DFT results

We ran EAM (force field) on monoclinic Ni₂Au (space group C2/m) (remark: without LO-TO splitting) and found that its highest phonon wavenumber at q = 0 (without LO–TO splitting) is 236 cm^-1.
We ran GGA-PBEsol on Hf3Nb2Al3 (space group P63/mcm) and found that its lattice parameter along the a axis is 8.023 Å and its c-axis lattice parameter is 5.289 Å.
We ran PBE0@PBE on trigonal ordered CdS₀.₅Se₀.₅(112̄0) surface (space group P3m1) (film 6.3 angstroms in thickness) and found that its electron affinity (EA) is 3.5 eV.
When trigonal Sc₂AlN₃(101̄0) surface (space group P3̄m1) (film 10.8 angstroms in thickness) is calculated with DFT-LDA, the calculated electronic band gap is 0.9 eV.
When a neutral Se-on-S antisite in Pb2SSe (space group Pmmm) (under +0.75% of biaxial strain in the (100) plane ({110} on the underlying cubic axes), 32-atom cell) is calculated with B3LYP, the calculated largest eigenvalue gap in the neighborhood of the Fermi level is 1.052 eV and the calculated energy gap between occupied and unoccupied states is 1.052 eV. Experimentally, undoped PbS0.5Se0.5 (alloy, Fm-3m) has a band gap of 0.33 eV (300 K).
We ran GGA-PBEsol on orthorhombic WMo₂ (space group Fmmm) and found that its lattice parameter along the a axis is 3.138 Å, its b-axis length is 4.439 Å, its c-axis lattice parameter is 13.30 Å, its mass density is 13.48 g cm⁻³, its mean nearest-neighbour distance is 2.711 Å and its minimum nearest-neighbour distance is 2.707 Å.
When monoclinic Hg₃Zn₂SeTe₄(010) surface (space group Cm) (film 4.5 angstroms in thickness) is calculated with DFT-LDA, the electron affinity (EA) is 3.8 eV.
When trigonal In₃As₂Sb (space group P3m1) is calculated with PET-OMAD-S (machine-learned potential), the atomic volume is 30 A^3/atom.
We ran r2SCAN+D4 on a neutral Sb vacancy in Ba2LaSbO6 (space group R-3) (40-atom cell, from the pure elements) and found that its ΔEf is 14.1 eV.
We ran PBE+D3(BJ) on trigonal ordered In₀.₇₅Al₀.₂₅Se (space group P3m1) and found that its lattice parameter along the a axis is 3.940 Å, its c-axis lattice parameter is 16.61 Å, its mass density is 5.110 g cm⁻³, its mean nearest-neighbour distance is 2.607 Å and its average bond length from Al to its 4 closest atoms is 2.548 Å.
When rhombohedral Y₂CoAgBi₂(112̄0) surface (space group R3m) (film 7.0 angstroms in thickness) is calculated with GGA-PBE, the E_vac − EF is 3.7 eV.
We ran HSE06@PBE on neutral antisite Ge on the Si sublattice (Ge_Si) in monoclinic GeSiN₂O (space group Cc) (30-atom simulation cell) and found that its calculated largest eigenvalue gap in the neighborhood of the Fermi level is 5.427 eV and its calculated energy gap between occupied and unoccupied states is 5.427 eV.
When hexagonal LiBaBi(112̄0) surface (space group P6̄m2) (film 7.3 angstroms in thickness) is calculated with GGA-PBEsol, the surface energy is 0.7 J m-2.
When a neutral Sn vacancy (V_Sn) in rutile SnO₂ (space group P4₂/mnm) (24-atom simulation cell) is calculated with GGA-PBEsol (remark: doubtful: the moment doesn't fit the electron count, so bands are partly filled on this k-mesh), the calculated largest eigenvalue gap in the neighborhood of the Fermi level is 1.272 eV and the calculated energy gap between occupied and unoccupied states is 0.000 eV. In experiments on undoped SnO2 (P42/mnm), the band gap is 3.6 eV (bulk).
When cubic MnZn(110) surface (space group Pm3̄m) (film 4.2 angstroms in thickness) is calculated with DFT-LDA, the E_vac − EF is 4.6 eV.
We ran rev-vdW-DF2 on a neutral Ge interstitial (Geᵢ) in rhombohedral GeSb₂SeTe₃ (space group R3m) (28-atom simulation cell) and found that its largest displacement of a host atom is 0.367 Å.